orthorhombic HfSnO$_4$ (space group P2$_1$2$_1$2) | r2SCAN | magnetic moment 0.00 Bohr magnetons per atom
monazite-type BiPO$_4$ (011) | r2SCAN+rVV10 | semilocal electron affinity χ = E$_{vac}$ − E$_C$ 3.46 eV | ionization potential (semilocal DFT) 7.90 eV
Au2CuAl (space group Fm-3m), (110) surface | r2SCAN | vacuum work function 4.93 eV
tetragonal Na$_2$BaSnTe$_4$ (space group I$\bar{4}$2m) | r2SCAN+rVV10 | formation energy -1.06 eV/atom
Pt/GaP(110) interface with an interlayer of 1 atomic layers of AlP | Our DFT code (PBE) | electron SBH 1.47 eV | log10 of the midgap density of states 14.10 per eV and cm² | interfacial separation energy 1.58 J m⁻² | Fermi-level pinning slope S 0.11
hP6-WB$_2$ | r2SCAN | formation energy -0.37 eV/atom
HoNi2Ge2 (space group I4/mmm) | r2SCAN | crystal density 9.03 g/cm^3 | E$_{hull}$ (compound itself excluded from the hull) -41 meV atom⁻¹ | total density of states (TDOS) at E$_F$ 0.61 per eV per atom
Tl2TiTeO6 (space group R3) | HSE06 | computed smallest direct band-gap energy E$_g$,dir 2.12 eV
rhombohedral RbSbF$_6$ (space group R$\bar{3}$) | r2SCAN+rVV10 | magnetic moment 0.00 Bohr magnetons per atom
tetragonal KMo$_2$As$_2$ (001) (space group I4/mmm), same orientation, cut at a different position | r2SCAN+rVV10 | E$_{surf}$ 0.94 J m⁻²
Pt6Sn2P (space group P-62m) | r2SCAN | volume per atom 16.4 Å3/atom
30-nm-thick germanium with 2×10¹⁹ phosphorus atoms/cm³ on a wafer with 1×10¹⁷ gallium atoms/cm³ following an anneal of 10000 s at 600 °C | VASP (PBE) | active surface doping concentration 1.98 10¹⁹ cm⁻³
Sn center in Al$_{38}$Ga$_8$B$_2$N$_{48}$ at −1.5% lattice strain | HSE (32% exact exchange) with Kumagai-Oba charge correction | depth of the (+/−) charge transition level 0.728 eV | U parameter of the defect centre -0.0574 eV | optical ionization energy 2.17 eV
orthorhombic La$_2$AlSi$_2$ (010) (space group Cmcm) | r2SCAN | vacuum work function 2.36 eV
LiHfGe (space group P4/nmm), (001) surface | PBE | vacuum work function 2.23 eV
tetragonal NpRu$_2$Si$_2$ (space group I4/mmm) | r2SCAN | volume per atom 16.8 Å3/atom [experiment: volume 16.33 Å³/atom (diffraction)]
GeNF (space group R-3m) | r2SCAN+D4 | volume per atom 13.0 Å3/atom
tetragonal HgSn$_7$F$_{32}$ (space group P4/mmm) | HSE06 | computed E$_{gap}$ 1.70 eV
TlPbPO4 (space group Pnma) | r2SCAN | electron DOS mass 2.45 m₀ | m*$_e$ along the lightest axis 0.77 m₀ | heaviest principal electron mass 1.76 m₀ | vertical energy gap from the conduction band edge to the next band up 0.05 eV | hole density-of-states effective mass 7.04 m₀ | smallest principal effective mass of holes 1.31 m₀
calcium in a 100 nm film of Ga$_{21}$In$_{15}$N$_{36}$ with a doping density of 3×10^16 cm^-3 | HSE06 with charge correction, band edges from PBE+U shifted to HSE06 | trap energy E$_T$ − E$_V$ 0.4775 eV
triclinic Pb$_8$Zn$_3$F$_{22}$ (space group P1) | r2SCAN | formation energy -2.57 eV/atom
Li3(SO4)F (space group P4/nmm) | r2SCAN | computed E$_{gap}$ 7.44 eV
Al$_2$In$_2$PAs$_3$-on-Al$_3$InAs$_2$Sb$_2$ stack (Al$_3$InAs$_2$Sb$_2$ strain −2%, anion-first sequence) | PBEsol | magnitude of the barrier strain 1.09 %
cubic Ti$_2$RuPd (space group Fm$\bar{3}$m) | r2SCAN+rVV10 | formation energy -0.59 eV/atom